Simulation summary

When Ag2BrI (space group P42cm) is calculated with rVV10, the formation energy per atom is -0.41 eV per atom. We ran DFT (LDA) on Ti2ZnN (space group P63/mmc) and found that its density of states N(E) averaged over approximately EF ± 0.2 eV is 0.545 states/eV per atom. When CsRbNa2TiTe4 (space group P2) is calculated with r²SCAN+D3(BJ)-ATM, the mean atomic volume is 40.9 Å³/atom. When ordered PtSi0.25Ge0.75 (space group Cm) is calculated with SCAN, the density of states N(E) averaged over approximately EF ± 0.2 eV is 0.341 states/eV per atom. When Mg3Sc2Os (space group P4/mmm) is calculated with r²SCAN-L, the calculated band gap is 0.00 eV. When AuCu I (+2% uniaxial strain along [110]) is calculated with EAM (force field) (remark: doubtful: it relaxed to a cell whose proportions differ from the given one's by over 8%), the E_strain is 1.012 meV per atom and the uniaxial stress (tension positive) is 1.116 GPa. When scandium gallium nitride (ScGa2N3) (space group Imm2) is calculated with DFT-PBEsol, the lowest ω_opt(Γ) (< 0 if imaginary) is 162.3 1/cm, the average electronic part of the relative permittivity is 6.388, the direction-averaged lattice contribution to the thermal conductivity at 300 K is 59.33 W m⁻¹ K⁻¹, the average lattice thermal conductivity of the isotopically pure crystal at 300 K is 62.39 W m⁻¹ K⁻¹ and the directionally averaged long-wavelength refractive index is 2.527. When HfW3 (space group P4/mmm) is calculated with LDA (VWN), the density of states N(E) averaged over approximately EF ± 0.2 eV is 0.802 states/eV per atom and the mean carrier speed at the Fermi energy is 5.857 10⁵ m/s. When ordered AgAlS0.5Se1.5 (space group C2) (+1.2% uniaxial strain along [100]) is calculated with HSE12, the calculated lowest direct band-gap energy E_dir is 2.827 eV. When ordered TiPtGe0.5Sn0.5 (space group R3m) is calculated with r²SCAN+D3(BJ)-ATM (remark: without LO-TO splitting), the highest-frequency Γ mode without LO–TO splitting is 297 1/cm. We ran PET-OMAD-S (machine-learned potential) on strontium oxide (SrO2) (space group C2/c) (at 5 GPa) and found that its mean atomic volume is 13.5 Å³/atom. Experimentally, SrO2 (I4/mmm) at ambient pressure has a volume of 13.76 Å³/atom (diffraction). When the Ca-Pd-Cu-Zn compound CaPdCuZn (space group R3m) is calculated with PET-MAD-S 1.6 (machine-learned potential), the mean atomic volume is 19.4 Å³/atom.